First-principles data

PtS4Sn in P2/m, No. 10, -1% (100) biaxial strain / DFT-PBE / calculated band gap 0.80 eV
ordered Ti0.5Zr0.5O2 in Cmmm, No. 65 / DFT-r2SCAN / calculated smallest direct gap 2.656 eV [experiment: Ti0.5Zr0.5O2 (alloy, Pbcn): band gap = 3.65 eV (diffuse reflectance at room temperature)]
fluorite-type NiSi2, ε_[001] = +1.2%, uniaxial / GFN1-xTB (tight binding) / volume 15.0 Å³/atom [experiment: unstrained NiSi2 (Fm-3m): volume = 13.17 Å³/atom (diffraction)]
AsNaSe2 in R-3m, No. 166 / DFT-r2SCAN / calculated smallest direct gap 1.549 eV [experiment: AsNaSe2 (Pc): band gap = 1.75 eV (powder, optical absorption edge)]
GeIn2O7Si in Cm, No. 8, -3% [100] uniaxial strain, lateral dimensions fixed / DFT-PBEsol / hole mass (harmonic mean over directions) 1.950 m_e / uniaxial stress, positive in tension -5.471 GPa
O5SbTa in P1, No. 1, ordered, space group P1, 67% unlike pairs / DFT-PBEsol / calculated band gap 1.81 eV
ordered WS1.75Se0.25 in Pm, No. 6, -1.6% (001) biaxial strain / PBE+D3(BJ) / volume 17.3 Å³/atom
AlB7N8 in Cm, No. 8 / r²SCAN+D3(BJ) / lattice constant a 14.33 Å / lattice constant b 2.557 Å / lattice constant c 8.827 Å / density 2.332 g/cm³ / mean distance to the nearest neighbour 1.457 Å / β of the conventional cell 109.0 °